{"formula": "BaTiMnBi2O", "sg": "Pmmm", "xc": "PBEsol", "remark": "doubtful: it relaxed to a cell whose proportions differ from the given one's by over 8%", "magnetic moment per atom [Bohr magnetons per atom]": 0.52}
{"formula": "ilmenite NbLiO3", "xc": "r²SCAN+D3(BJ)-ATM", "mean atomic volume [Å^3/atom]": 11.0, "observed": "volume 11.26 Å³/atom (diffraction)"}
{"formula": "PbGe2SeTe2", "sg": "P3m1", "xc": "vdW-DF2", "mean atomic volume [Å^3/atom]": 33.9}
{"formula": "Si", "sg": "C2/m", "xc": "r2SCAN", "remark": "without LO-TO splitting", "top zone-centre optical mode [cm⁻¹]": 542, "observed": "Si (Fd-3m): highest zone-centre phonon 523 cm⁻¹ (298 K, Raman scattering)"}
{"formula": "MgRhZn", "sg": "Amm2", "xc": "PET-OMAD-S (machine-learned potential)", "enthalpy of formation [eV per atom]": -0.40}
{"formula": "PdHfBa2O6", "sg": "Fm-3m", "xc": "LDA", "mean atomic volume [Å^3/atom]": 12.9}
{"formula": "Ca2SeH2", "sg": "I4/mmm", "xc": "LDA", "mean atomic volume [Å^3/atom]": 15.7}
{"formula": "PbZr3Sr4O12", "sg": "Im-3m", "xc": "HSE06", "remark": "doubtful", "hole effective mass (harmonic mean over directions) [m_e]": 1.243}
{"formula": "ordered Ba2In0.5Ga2.5Si", "sg": "Imm2", "xc": "HSE06", "computed E_gap [eV]": 0.00}
{"formula": "B2 AlRu", "sg": "Pm-3m", "case": "-0.75% biaxial strain in the (110) plane", "xc": "LDA", "min. optical phonon freq. at Γ (imag. as negative) [cm⁻¹]": 323.8}
{"formula": "zircon-type VScO4", "case": "at 8 GPa", "xc": "HSE06", "computed E_gap [eV]": 4.31, "observed": "VScO4 (I41/amd) at ambient pressure: optical gap 3.49 eV (77 K, lowest band of the luminescence excitation spectrum)"}
{"formula": "Ir2WTiY", "sg": "I-4m2", "xc": "LDA", "remark": "doubtful: it includes the strain energy of another functional's geometry", "enthalpy of formation [eV per atom]": -0.49}